DFT results

cubic CeO$_2$ by revPBE → low-frequency dielectric constant 34.1; vs experimental value: static permittivity 26 (bulk)
C (Fd-3m) by PBE0 → low-frequency dielectric constant 5.5; vs experimental value: static permittivity 5.7 (roughly)